DFT results

According to PET-OMat-S (machine-learned potential), BaY (P-6m2) has an atomic volume of 42.8 Å³/atom.
According to PET-OMAD-S (machine-learned potential), Ga2AlP2N (I-4m2) has an atomic volume of 16.9 Å³/atom.
According to PET-OMat-S (machine-learned potential), LaCuAuGe2 (I-4m2) has an atomic volume of 19.9 Å³/atom.
According to PBEsol, alpha-SnS (Pnma) ((100) biaxial strain, ε = +2%) (remark: doubtful: it relaxed to a cell whose proportions differ from the given one's by over 8%) has an atomic volume of 24.1 Å³/atom. Experiment gives unstrained SnS (Pnma) a volume of 24.19 Å³/atom (diffraction).
At the r2SCAN level, CsRb2Ir3O6 (Cm) shows an atomic volume of 14.5 Å³/atom.
At the LDA level, In2AlGaAs2Sb2 (Pm) ((001) biaxial strain, ε = -3%) shows an atomic volume of 26.7 Å³/atom.
According to PET-OMat-S (machine-learned potential), AuAlSe2 (C2/m) has an atomic volume of 23.7 Å³/atom.
According to r2SCAN, Be2STe (I-42d) ((001) biaxial strain, ε = +3.6%) has an atomic volume of 19.0 Å³/atom.